Simulation summary

## monoclinic Ni3Rh (space group C2/m)
DFT (r2SCAN) results
intraband plasma frequency: 6.07 eV
root-mean-square Fermi velocity: 4.00 ×10⁵ m/s
interconnect figure of merit ρλ: 6.40 ×10⁻¹⁶ Ω m²
min. plasma freq.: 5.40 eV
max. plasma freq.: 6.64 eV
resistivity × MFP along the best axis: 5.24 ×10⁻¹⁶ Ω m²

## hexagonal Sc3Ru3Ga2B (space group P-62m)
DFT (r2SCAN) results
intraband plasma frequency: 2.78 eV
root-mean-square Fermi velocity: 3.55 ×10⁵ m/s
interconnect figure of merit ρλ: 23.8 ×10⁻¹⁶ Ω m²
min. plasma freq.: 2.72 eV
max. plasma freq.: 2.82 eV
resistivity × MFP along the best axis: 22.3 ×10⁻¹⁶ Ω m²

## monoclinic CoNi2 (space group C2/m)
DFT (r2SCAN) results
intraband plasma frequency: 6.56 eV
root-mean-square Fermi velocity: 4.25 ×10⁵ m/s
interconnect figure of merit ρλ: 6.76 ×10⁻¹⁶ Ω m²
min. plasma freq.: 5.99 eV
max. plasma freq.: 7.28 eV
resistivity × MFP along the best axis: 5.03 ×10⁻¹⁶ Ω m²

## tetragonal VNi5Ga4 (space group P4/mmm)
DFT (r2SCAN) results
intraband plasma frequency: 4.95 eV
root-mean-square Fermi velocity: 4.71 ×10⁵ m/s
interconnect figure of merit ρλ: 10.1 ×10⁻¹⁶ Ω m²
min. plasma freq.: 4.40 eV
max. plasma freq.: 5.21 eV
resistivity × MFP along the best axis: 8.91 ×10⁻¹⁶ Ω m²

## monoclinic Fe4ZnN (space group C2/c)
DFT (r2SCAN) results
intraband plasma frequency: 2.74 eV
root-mean-square Fermi velocity: 2.39 ×10⁵ m/s
interconnect figure of merit ρλ: 18.0 ×10⁻¹⁶ Ω m²
min. plasma freq.: 2.19 eV
max. plasma freq.: 3.00 eV
resistivity × MFP along the best axis: 15.8 ×10⁻¹⁶ Ω m²

## tetragonal SrPtN (space group P4_2/mmc)
DFT (r2SCAN) results
intraband plasma frequency: 4.70 eV
root-mean-square Fermi velocity: 7.42 ×10⁵ m/s
interconnect figure of merit ρλ: 16.7 ×10⁻¹⁶ Ω m²
min. plasma freq.: 1.03 eV
max. plasma freq.: 5.71 eV
resistivity × MFP along the best axis: 11.3 ×10⁻¹⁶ Ω m²

## tetragonal VRh5In4 (space group P4/mmm)
DFT (r2SCAN) results
intraband plasma frequency: 2.99 eV
root-mean-square Fermi velocity: 3.17 ×10⁵ m/s
interconnect figure of merit ρλ: 20.2 ×10⁻¹⁶ Ω m²
min. plasma freq.: 2.75 eV
max. plasma freq.: 3.42 eV
resistivity × MFP along the best axis: 17.3 ×10⁻¹⁶ Ω m²

## hexagonal Mg(BF4)3 (space group P6_3/m)
r2SCAN+rVV10 results
intraband plasma frequency: 1.10 eV
root-mean-square Fermi velocity: 1.29 ×10⁵ m/s
interconnect figure of merit ρλ: 58.5 ×10⁻¹⁶ Ω m²
min. plasma freq.: 0.23 eV
max. plasma freq.: 1.87 eV
resistivity × MFP along the best axis: 20.5 ×10⁻¹⁶ Ω m²

## La2Cu2In (space group Cmmm)
DFT (r2SCAN) results
intraband plasma frequency: 3.85 eV
root-mean-square Fermi velocity: 4.30 ×10⁵ m/s
interconnect figure of merit ρλ: 15.1 ×10⁻¹⁶ Ω m²
min. plasma freq.: 3.00 eV
max. plasma freq.: 4.32 eV
resistivity × MFP along the best axis: 12.7 ×10⁻¹⁶ Ω m²

## orthorhombic BaNi (space group Cmcm)
DFT (r2SCAN) results
intraband plasma frequency: 2.08 eV
root-mean-square Fermi velocity: 3.42 ×10⁵ m/s
interconnect figure of merit ρλ: 41.2 ×10⁻¹⁶ Ω m²
min. plasma freq.: 1.79 eV
max. plasma freq.: 2.34 eV
resistivity × MFP along the best axis: 30.2 ×10⁻¹⁶ Ω m²

## tetragonal Y2MgZn4Al3 (space group P-4m2)
DFT (r2SCAN) results
intraband plasma frequency: 5.05 eV
root-mean-square Fermi velocity: 7.64 ×10⁵ m/s
interconnect figure of merit ρλ: 15.5 ×10⁻¹⁶ Ω m²
min. plasma freq.: 4.86 eV
max. plasma freq.: 5.15 eV
resistivity × MFP along the best axis: 15.2 ×10⁻¹⁶ Ω m²

## orthorhombic NbZn4 (space group Imma)
DFT (r2SCAN) results
intraband plasma frequency: 3.37 eV
root-mean-square Fermi velocity: 3.96 ×10⁵ m/s
interconnect figure of merit ρλ: 19.3 ×10⁻¹⁶ Ω m²
min. plasma freq.: 2.73 eV
max. plasma freq.: 3.95 eV
resistivity × MFP along the best axis: 15.0 ×10⁻¹⁶ Ω m²

## cubic CaLaMgGa (space group F-43m)
DFT (r2SCAN) results
intraband plasma frequency: 2.96 eV
root-mean-square Fermi velocity: 4.83 ×10⁵ m/s
interconnect figure of merit ρλ: 28.9 ×10⁻¹⁶ Ω m²

## tetragonal Tl4VSe4 (space group I-42m)
r2SCAN+rVV10 results
intraband plasma frequency: 1.19 eV
root-mean-square Fermi velocity: 2.74 ×10⁵ m/s
interconnect figure of merit ρλ: 97.0 ×10⁻¹⁶ Ω m²
min. plasma freq.: 1.04 eV
max. plasma freq.: 1.26 eV
resistivity × MFP along the best axis: 81.8 ×10⁻¹⁶ Ω m²

## monoclinic Sc3Ir7P4 (space group C2/m)
DFT (r2SCAN) results
intraband plasma frequency: 2.69 eV
root-mean-square Fermi velocity: 3.56 ×10⁵ m/s
interconnect figure of merit ρλ: 26.2 ×10⁻¹⁶ Ω m²
min. plasma freq.: 1.96 eV
max. plasma freq.: 3.22 eV
resistivity × MFP along the best axis: 19.2 ×10⁻¹⁶ Ω m²

## La3Sc2Ag3 (space group Immm)
DFT (r2SCAN) results
intraband plasma frequency: 2.85 eV
root-mean-square Fermi velocity: 3.09 ×10⁵ m/s
interconnect figure of merit ρλ: 20.1 ×10⁻¹⁶ Ω m²
min. plasma freq.: 1.81 eV
max. plasma freq.: 3.52 eV
resistivity × MFP along the best axis: 14.0 ×10⁻¹⁶ Ω m²

## monoclinic Sc2TaC3 (space group C2/m)
DFT (r2SCAN) results
intraband plasma frequency: 4.75 eV
root-mean-square Fermi velocity: 5.10 ×10⁵ m/s
interconnect figure of merit ρλ: 11.8 ×10⁻¹⁶ Ω m²
min. plasma freq.: 4.45 eV
max. plasma freq.: 4.97 eV
resistivity × MFP along the best axis: 10.6 ×10⁻¹⁶ Ω m²

## orthorhombic Cr3Co5 (space group Cmmm)
DFT (r2SCAN) results
intraband plasma frequency: 2.94 eV
root-mean-square Fermi velocity: 2.56 ×10⁵ m/s
interconnect figure of merit ρλ: 18.4 ×10⁻¹⁶ Ω m²
min. plasma freq.: 2.58 eV
max. plasma freq.: 3.28 eV
resistivity × MFP along the best axis: 14.8 ×10⁻¹⁶ Ω m²

## monoclinic Ag6Zn2In (space group C2/c)
DFT (r2SCAN) results
intraband plasma frequency: 7.10 eV
root-mean-square Fermi velocity: 11.8 ×10⁵ m/s
interconnect figure of merit ρλ: 12.0 ×10⁻¹⁶ Ω m²
min. plasma freq.: 6.86 eV
max. plasma freq.: 7.54 eV
resistivity × MFP along the best axis: 10.7 ×10⁻¹⁶ Ω m²

## Ni
DFT (r2SCAN) results
intraband plasma frequency: 7.81 eV
root-mean-square Fermi velocity: 4.61 ×10⁵ m/s
interconnect figure of merit ρλ: 4.44 ×10⁻¹⁶ Ω m²
spin polarization of the current: 15 %
expt.: plasma energy 4.9 eV; Ni (Fm-3m): product of resistivity and mean free path 18.3 10⁻¹⁶ Ω m² (film, 295 K, by Fuchs' model, Fuchs-Sondheimer fit of resistivity against thickness)

## orthorhombic BaRhSi2 (space group Cmcm)
DFT (r2SCAN) results
intraband plasma frequency: 4.10 eV
root-mean-square Fermi velocity: 6.27 ×10⁵ m/s
interconnect figure of merit ρλ: 19.5 ×10⁻¹⁶ Ω m²
min. plasma freq.: 2.52 eV
max. plasma freq.: 5.34 eV
resistivity × MFP along the best axis: 12.1 ×10⁻¹⁶ Ω m²

## tetragonal Ti2NiIr2AuAl2 (space group P-4m2)
DFT (r2SCAN) results
intraband plasma frequency: 1.61 eV
root-mean-square Fermi velocity: 2.19 ×10⁵ m/s
interconnect figure of merit ρλ: 50.1 ×10⁻¹⁶ Ω m²
min. plasma freq.: 1.43 eV
max. plasma freq.: 1.69 eV
resistivity × MFP along the best axis: 44.8 ×10⁻¹⁶ Ω m²

## tetragonal MnPtAuZn (space group I-4m2)
DFT (r2SCAN) results
intraband plasma frequency: 5.09 eV
root-mean-square Fermi velocity: 8.12 ×10⁵ m/s
interconnect figure of merit ρλ: 16.3 ×10⁻¹⁶ Ω m²
min. plasma freq.: 3.10 eV
max. plasma freq.: 5.84 eV
resistivity × MFP along the best axis: 12.8 ×10⁻¹⁶ Ω m²

## tetragonal La2AgAl4Si3 (space group P-4m2)
DFT (r2SCAN) results
intraband plasma frequency: 3.92 eV
root-mean-square Fermi velocity: 5.69 ×10⁵ m/s
interconnect figure of merit ρλ: 19.3 ×10⁻¹⁶ Ω m²
min. plasma freq.: 3.66 eV
max. plasma freq.: 4.39 eV
resistivity × MFP along the best axis: 15.3 ×10⁻¹⁶ Ω m²

## orthorhombic MnSc3N4 (space group Cmmm)
DFT (r2SCAN) results
intraband plasma frequency: 1.39 eV
root-mean-square Fermi velocity: 3.04 ×10⁵ m/s
interconnect figure of merit ρλ: 90.5 ×10⁻¹⁶ Ω m²
min. plasma freq.: 0.28 eV
max. plasma freq.: 1.69 eV
resistivity × MFP along the best axis: 60.9 ×10⁻¹⁶ Ω m²

## hexagonal Zr6NiP2 (space group P-62m)
DFT (r2SCAN) results
intraband plasma frequency: 3.12 eV
root-mean-square Fermi velocity: 3.10 ×10⁵ m/s
interconnect figure of merit ρλ: 16.3 ×10⁻¹⁶ Ω m²
min. plasma freq.: 2.21 eV
max. plasma freq.: 4.40 eV
resistivity × MFP along the best axis: 8.39 ×10⁻¹⁶ Ω m²

## triclinic Mn2FeRuN4 (space group P1)
DFT (r2SCAN) results
intraband plasma frequency: 1.84 eV
root-mean-square Fermi velocity: 1.75 ×10⁵ m/s
interconnect figure of merit ρλ: 27.6 ×10⁻¹⁶ Ω m²
min. plasma freq.: 1.47 eV
max. plasma freq.: 2.07 eV
resistivity × MFP along the best axis: 23.1 ×10⁻¹⁶ Ω m²

## tetragonal SrPdIn6 (space group P4/mmm)
DFT (r2SCAN) results
intraband plasma frequency: 5.45 eV
root-mean-square Fermi velocity: 9.89 ×10⁵ m/s
interconnect figure of merit ρλ: 17.0 ×10⁻¹⁶ Ω m²
min. plasma freq.: 4.21 eV
max. plasma freq.: 5.97 eV
resistivity × MFP along the best axis: 14.2 ×10⁻¹⁶ Ω m²

## MgIn4Ga (space group C2/m)
DFT (r2SCAN) results
intraband plasma frequency: 8.41 eV
root-mean-square Fermi velocity: 12.7 ×10⁵ m/s
interconnect figure of merit ρλ: 9.35 ×10⁻¹⁶ Ω m²
min. plasma freq.: 8.11 eV
max. plasma freq.: 8.88 eV
resistivity × MFP along the best axis: 8.60 ×10⁻¹⁶ Ω m²

## orthorhombic ZrZnSb2 (space group Amm2)
DFT (r2SCAN) results
intraband plasma frequency: 5.01 eV
root-mean-square Fermi velocity: 6.41 ×10⁵ m/s
interconnect figure of merit ρλ: 13.7 ×10⁻¹⁶ Ω m²
min. plasma freq.: 4.05 eV
max. plasma freq.: 5.57 eV
resistivity × MFP along the best axis: 10.8 ×10⁻¹⁶ Ω m²

## tetragonal BaPd2GeSb (space group P4/nmm)
DFT (r2SCAN) results
intraband plasma frequency: 4.58 eV
root-mean-square Fermi velocity: 5.90 ×10⁵ m/s
interconnect figure of merit ρλ: 14.6 ×10⁻¹⁶ Ω m²
min. plasma freq.: 3.26 eV
max. plasma freq.: 5.12 eV
resistivity × MFP along the best axis: 11.7 ×10⁻¹⁶ Ω m²

## HfCoSi2 (space group Immm)
DFT (r2SCAN) results
intraband plasma frequency: 2.51 eV
root-mean-square Fermi velocity: 2.73 ×10⁵ m/s
interconnect figure of merit ρλ: 23.3 ×10⁻¹⁶ Ω m²
min. plasma freq.: 1.95 eV
max. plasma freq.: 3.33 eV
resistivity × MFP along the best axis: 14.2 ×10⁻¹⁶ Ω m²